Simulation summary

1. monoclinic MgZn₆O₇ (magnesium zinc oxide) in C2/m, #12: PBEsol average volume per atom 9.7 A^3/atom
2. rhombohedral BaB₂ZrO₆ in R-3, #148: GW (G₀W₀@PBE) calculated lowest direct bandgap 6.652 eV
3. monoclinic YSc₂BN₄ in Cm, #8, 6 GPa: PBEsol directionally averaged hole effective mass (harmonic mean) 0.705 m_0
4. tetragonal HfO₂, -2.4% [001] uniaxial strain: PBEsol ΔE vs. the undeformed cell 7.166 meV atom⁻¹, longitudinal stress in uniaxial tension (+) or compression (−) -8.708 GPa
5. ScNbO4 in P-4m2, at 2 GPa: GLLB-SC (remark: doubtful) electron effective mass m* 0.94 m_0
6. hexagonal Mo in P6/mmm, #191: PBEsol near-Fermi-level density of states (DOS, window half-width ≈ 0.2 eV) 1.300 states/eV per atom, ⟨v_F⟩ 4.216 10⁵ m/s
7. RuCoMnNi in Pmmm: PBE average volume per atom 11.7 A^3/atom
8. orthorhombic GaAlNP in Pmm2, #25: PET-OMat-S (machine-learned potential) average volume per atom 15.5 A^3/atom
9. orthorhombic BaFe₂P₂I₂ in Immm, #71, alternating spin-up and spin-down (001) planes: PBE calculated energy gap 0.00 eV
10. half-Heusler ThPtSn: r²SCAN average volume per atom 26.2 A^3/atom
11. tetragonal CdTeMoO₆ in P-42₁m, #113, under biaxial strain of -1.2% in the (001) plane: PBE+D3(BJ) average volume per atom 13.9 A^3/atom; vs experiment: unstrained CdTeMoO6 (P-421m): volume 14.07 Å³/atom (293 K, diffraction)
12. tetragonal HfV₄N₅ (hafnium vanadium nitride) in I4/m, #87: PET-OMat-S (machine-learned potential) average volume per atom 9.6 A^3/atom
13. hexagonal SnO₂ (tin oxide) in P6₂22, #180: PBE formation energy from the elements -1.26 eV per atom; vs experiment: SnO2 (tetragonal, P42/mnm): formation enthalpy -577.6 kJ/mol (298.15 K)
14. tetragonal NbP (niobium phosphide) in I4₁md, #109, under biaxial strain of -3% in the (100) plane: PBEsol calculated energy gap 0.00 eV; vs experiment: unstrained NbP (I41md): band gap 0 eV (a metal, no gap)
15. cubic SrVO₃: PET-OMat-S (machine-learned potential) B_0 163 GPa
16. cubic Zr₂CN in Fd-3m, #227: WC (remark: doubtful: it includes the strain energy of another functional's geometry) total-energy difference E − E(ordered R-3m) 0.061 meV atom⁻¹
17. YGaN2 in R-3m: PET-MAD-S 1.6 (machine-learned potential) C44 70.80 GPa, Poisson's ratio (Hill) 0.353, longitudinal wave velocity of the polycrystalline aggregate 6.381 km/s, shear sound speed (polycrystalline) 3.042 km/s, θ_D from elastic constants 445.9 K
18. cubic MnPd₂Sb (manganese palladium antimonide) in Fm-3m, #225, cell parameters taken from MnCo₂Sb: PBE near-Fermi-level density of states (DOS, window half-width ≈ 0.2 eV) 0.431 states/eV per atom, ⟨v_F⟩ 5.795 10⁵ m/s, DOS spin polarization near E_F -14.68 %, maximum local spin moment 3.559 μ_B, ħω_p (directional average) 6.126 eV, orientation-averaged ρλ product 10.05 10⁻¹⁶ Ω m²
19. ZrN in Fm-3m, on the lattice of TiN: PBEsol near-Fermi-level density of states (DOS, window half-width ≈ 0.2 eV) 0.255 states/eV per atom, ⟨v_F⟩ 12.35 10⁵ m/s
20. Ru2NiAl3 in Pmmm: LDA near-Fermi-level density of states (DOS, window half-width ≈ 0.4 eV) 0.371 states/eV per atom
21. trigonal In₅ScN₆ (indium scandium nitride) in P31m, #157: PBEsol C33 205.9 GPa, C44 47.21 GPa, Poisson's ratio (Hill) 0.337, longitudinal wave velocity of the polycrystalline aggregate 5.669 km/s, shear sound speed (polycrystalline) 2.811 km/s, θ_D from elastic constants 378.7 K
22. orthorhombic Y₃GeN₃O₂ in Fmm2, #42, under biaxial strain of +1.5% in the (001) plane: HSE06@PBE calculated energy gap 3.66 eV
23. Rb4PtPdC4 in P-3m1: PBEsol (remark: doubtful) directionally averaged hole effective mass (harmonic mean) 0.515 m_0
24. Mo3P in I-42m: r²SCAN lattice parameter a 9.805 Å, length of lattice vector c 4.821 Å, density 9.138 g/cm^3, average nearest-neighbor distance ⟨d_NN⟩ 2.467 Å, shortest P nearest-neighbour distance 2.435 Å, maximum distance from P to its first-shell neighbors 2.507 Å; vs experiment: a = 9.794, c = 4.827 Å (α-V3S type), density 9.14 g/cm³ (tetragonal)